Within GGA-PBEsol, chalcopyrite GaCuS2 is found to have a mean atomic volume of 18.3 Å3/atom. In the lab, it shows a volume of 18.75 Å³/atom (diffraction).
CaZrCl6 in Fm-3m was studied in PET-MAD-S 1.6 (machine-learned potential), where its enthalpy of formation equals -2.29 eV/atom.
BaBSe3 in P1 was studied in AM05, where its hole effective mass (harmonic mean over directions) equals 2.121 mₑ.
Within B3PW91, AlAgO2 in I-42d is found to have a calculated minimum vertical band gap of 2.924 eV.
Within r²SCAN, SnPd2Ca in R-3m (under uniaxial strain of +1.5% in the [1-100] direction) (remark: without LO-TO splitting) is found to have an ω_max(Γ) of 216 1/cm.
Within r²SCAN, CuNa2AsSe4 in I-42m is found to have a hole effective mass (harmonic mean over directions) of 1.521 mₑ.
TiAs2S6 in R3 (ε_biax = +0.75% in the (0001) plane) was studied in rVV10, where its lowest zone-centre optic mode frequency (negative when imaginary) equals 85.70 1/cm.
wurtzite MgSe was studied in r²SCAN, where its average lattice thermal conductivity at 300 K equals 25.11 W m⁻¹ K⁻¹, its in-plane (⊥ c) lattice thermal conductivity at 300 K equals 23.99 W m⁻¹ K⁻¹, its phonon thermal conductivity along the c-axis at 300 K equals 27.34 W m⁻¹ K⁻¹ and its mean κ_lat of the monoisotopic crystal at T = 300 K equals 27.80 W m⁻¹ K⁻¹.
AuPdAgLa in Pmmm was studied in GGA-PBEsol, where its near-Fermi-level density of states (DOS, window half-width ≈ 0.2 eV) equals 0.463 states/eV per atom, its mean Fermi velocity ⟨vF⟩ equals 5.961 10⁵ m/s, its Voigt–Reuss–Hill shear modulus equals 13.69 GPa, its Young's modulus (Voigt–Reuss–Hill average) equals 39.24 GPa, its directionally averaged bare plasma frequency equals 5.134 eV and its direction-averaged resistivity scaling figure of merit (ρ0λ) equals 13.48 10⁻¹⁶ Ω m².
Within GGA-PBEsol, GaIn2P3 in Cmc2_1 is found to have a mean atomic volume of 23.5 Å3/atom.
Within GGA-PBEsol, AgCu2Y3 in P4/mmm (same cell size and shape as Y3Au2Ag) is found to have a near-Fermi-level density of states (DOS, window half-width ≈ 0.2 eV) of 0.603 states/eV per atom, a directionally averaged bare plasma frequency of 4.463 eV, an unscreened plasma energy in the basal plane of 4.601 eV, a c-axis unscreened plasma energy of 4.172 eV, a direction-averaged resistivity scaling figure of merit (ρ0λ) of 13.65 10⁻¹⁶ Ω m² and a ρ0λ within the basal plane of 12.64 10⁻¹⁶ Ω m².
Within r²SCAN, AlYO3 in Pnma (ε_biax = -2.4% in the (001) plane) is found to have a ΔE vs. the undeformed cell of 14.49 meV/atom and an average in-plane stress (tensile positive) of -9.829 GPa.
Within PET-OMat-S (machine-learned potential), CuSn in R-3m is found to have an enthalpy of formation of 0.13 eV/atom.
hexagonal ErSi2 was studied in r²SCAN (remark: not the ground state), where its calculated Eg equals 0.00 eV.
In2Ga2YLa in P-3m1 was studied in DFT-LDA (remark: doubtful: it includes the strain energy of another functional's geometry), where its enthalpy of formation equals -0.58 eV/atom.
A15 AuTi3 was studied in PBEsol+DMFT, where its largest long-lived d-shell local moment in the paramagnetic state equals 0.195 μ_B, its largest equal-time local magnetic moment of any d shell equals 1.666 μ_B and its quasiparticle mass enhancement factor m*/mb equals 1.226.
Within HSE, Nb3Ta2Ti in P4/mmm (same cell size and shape as TiTa2Mo3) is found to have a calculated Eg of 0.00 eV.
TiCuZnGa in Pmmm was studied in HSE12s, where its near-Fermi-level density of states (DOS, window half-width ≈ 0.2 eV) equals 0.524 states/eV per atom and its mean Fermi velocity ⟨vF⟩ equals 4.694 10⁵ m/s.
ordered In0.75Al0.25As in R3m (under uniaxial strain of +0.8% in the [11-20] direction) was studied in GGA-PBEsol, where its lowest zone-centre optic mode frequency (negative when imaginary) equals 35.47 1/cm.
InBN2 in P-4m2 was studied in mBEEF, where its conduction-band effective mass equals 0.18 mₑ.
LiNiBr4 in I-4 was studied in r²SCAN, where its enthalpy of formation equals -0.92 eV/atom.
Cu2ScAlS4 in I-42m was studied in GGA-PBEsol, where its conduction-band effective mass equals 1.06 mₑ.
Within PET-OMAD-S+D3(BJ) (machine-learned potential), ordered Sc0.5In0.5N in I4_1/amd is found to have an enthalpy of formation of -1.03 eV/atom.
Nb2GaC in R3m was studied in r²SCAN, where its enthalpy of formation equals -0.63 eV/atom.